DFT results

Compound; Space group; Case; Theory; Remark; Highest-frequency Γ mode without LO–TO splitting [1/cm]; experiment
Sn2GePb; #6; -; PET-OMat-S (machine-learned potential); without LO-TO splitting; 197; -
GeCO4; P2; -; SevenNet-0 (machine-learned potential); without LO-TO splitting; 1158; -
K2ClBr; R-3m; +1% biaxial strain in the (0001) plane, other dimensions held; PBEsol; without LO-TO splitting; 144; -
monoclinic SrC2; -; ε_[001] = -1%, uniaxial; PBE; without LO-TO splitting; 1867; unstrained SrC2 (I4/mmm): highest zone-centre phonon = 1850 cm⁻¹ (powder)
HfZrO4; #65; ε_[100] = +2%, uniaxial; PBEsol; without LO-TO splitting; 768; -
PtS2; #164; ε_[1-100] = -0.8%, uniaxial; PBE+D3(BJ); without LO-TO splitting; 333; PtS2 (P-3m1): highest zone-centre phonon = 343 cm⁻¹ (film, Raman)
Cu2O; Pn-3m; -; PBE+D4; without LO-TO splitting; 641; highest zone-centre phonon = 79 meV (Γ4- (Γ15-) mode)
galena (PbS); -; ε_[001] = -0.75%, uniaxial; LDA; without LO-TO splitting; 98; unstrained PbS (Fm-3m): highest zone-centre phonon = 65 cm⁻¹ (at 300 K)